Simulation summary

Q: What does LDA give for NaLaZr2O6 (No. 31) (remark: doubtful: it includes the strain energy of another functional's geometry)?
A: The energy relative to the R3 phase is -18.30 meV per atom.

Q: What does r²SCAN give for Li2PtH6 (Fm-3m)?
A: The calculated bandgap energy is 3.3 eV.

Q: What does MACE-MPA-0 (machine-learned potential) give for Ba2TlPCl2 (No. 187) (+3% biaxial strain in the (0001) plane)?
A: The atomic volume is 38 Å³ per atom.

Q: What does r²SCAN give for AuAl2S3I (No. 8)?
A: The direction-averaged hole mass mh (harmonic mean) is 1.536 m0.

Task: estimate the SOGGA result for La4GePTe2 (No. 10).
Answer: DOS within ~0.4 eV of EF 0.354 states/eV per atom

Q: What does r²SCAN give for Rb2AsGeH (No. 11) (on the lattice of Rb2AsSnH)?
A: The B0 is 12 GPa.

Q: What does GGA-PBEsol give for FeCo7 (Fm-3m) (+1% biaxial strain in the (001) plane)?
A: The DOS within ~0.2 eV of EF is 1.064 states/eV per atom, the degree of spin polarisation around EF is -68.34 %, the largest single-site spin moment (m_max) is 2.491 μ_B, the E_MAE (easy axis > 0) is 0.005 meV per atom, the uniaxial magnetocrystalline anisotropy constant Ku (positive for easy axis) is 0.073 MJ/m³ and the M_orb for the most magnetic atomic species is 0.051 μ_B.

Q: What does PET-MAD-S 1.6 (machine-learned potential) give for MgPb4S5 (No. 166)?
A: The Hill shear modulus is 27.47 GPa, the Hill Young's modulus EH is 71.40 GPa, the elastic modulus C11 is 86.62 GPa, the elastic modulus C12 is 40.04 GPa, the elastic modulus C13 is 47.05 GPa and the elastic modulus C33 is 94.45 GPa.

Q: What does SevenNet-0 (machine-learned potential) give for SrPbGe2O6 (No. 225) (+0.75% uniaxial strain along [111])?
A: The atomic volume is 12 Å³ per atom.

Q: What does HSE give for Au2ScInS4 (No. 17) (on the lattice of Ag2ScInS4)?
A: The calculated minimum direct band gap is 2.215 eV.

Task: estimate the M11 result for BaCaCdSb2 (No. 36) (+1% uniaxial strain along [100]).
Answer: calculated bandgap energy 5.2 eV

Q: What does HSE give for RbMg4Bi3 (No. 123)?
A: The calculated bandgap energy is 1.0 eV.

Task: estimate the LDA result for TiS2 (Pa-3).
Answer: B0 120 GPa
Measurements on TiS2 (P-3m1) find a bulk modulus of 45.9 GPa (by x-ray diffraction under pressure).

Q: What does MACE-MPA-0 (machine-learned potential) give for Ni5Cu7 (No. 156)?
A: The Hill shear modulus is 61.10 GPa, the Hill Young's modulus EH is 162.0 GPa, the elastic modulus C11 is 250.2 GPa, the elastic modulus C12 is 134.8 GPa, the elastic modulus C13 is 84.46 GPa and the elastic modulus C33 is 284.2 GPa.

Task: estimate the GGA-PBEsol result for EuPt (No. 194).
Answer: B0 80 GPa

Task: estimate the r²SCAN result for LuSc3C3 (No. 9).
Answer: calculated minimum direct band gap 0.611 eV